formula, space group, theory, maximum atom-resolved spin moment [μB], lab value
LiCrO2, Cmcm, PBEsol+U, 2.941, "LiCrO2 (R-3m): ordered moment = 2.68 μB (for Cr, neutron diffraction)"